Simulation summary

FeAl [Pm-3m, no. 221], +1% [001] uniaxial strain by GGA-PBE -> calculated E_g 0.00 eV; vs experimental value: unstrained FeAl (Pm-3m): band gap 0 eV (metallic, no gap)
HfSnSiGeO8 [I-4m2] by GGA-PBE -> calculated E_g 2.60 eV
SnSi4C5 [P3m1, no. 156] by PBE0@PBE -> calculated E_g 2.12 eV
t-HfO2, ε_biax = -2.4% in the (001) plane by GGA-PBEsol -> calculated E_g 4.36 eV; vs experimental value: unstrained HfO2 (phase not stated): band gap 5.9 eV
GeSi2O6 [C222, no. 21] by HSE06@PBE -> calculated E_g 6.57 eV
RbSn2AsBr2 [P-6m2] by rev-vdW-DF2 -> calculated E_g 0.00 eV
Pb2SSe [R-3m, no. 166] by HSE06@PBE -> calculated E_g 0.58 eV; vs experimental value: PbS0.5Se0.5 (alloy, Fm-3m): band gap 0.33 eV (300 K)
In3GaTeSe3 [Pm, no. 6], ε_biax = -2.25% in the (001) plane by r2SCAN+D3(BJ) -> calculated E_g 1.07 eV